How well do first-principles methods describe TcBr3 (Pmmn)?

Volume. Calculations give 27.28 Å³/atom with r2SCAN+rVV10. Experiment gives 26.39 Å³/atom (149 K, diffraction).